DFT results

MgGeN₂ in R3m
functional: hybrid DFT (HSE06)
theoretical smallest direct gap: 1.447 eV
experimental value: MgGeN2 (Pna21): band gap 4.28 eV (film, optical transmittance)